{"formula": "orthorhombic PbO", "sg": "Pmn2_1, #31", "case": "two-dimensional structure, number of layers: 1", "xc": "DFT (LDA)", "calculated minimum direct band gap [eV]": 2.359, "measured": "bulk PbO (P4/nmm): smallest direct gap = 2.84 eV (300 K, optical absorption)"}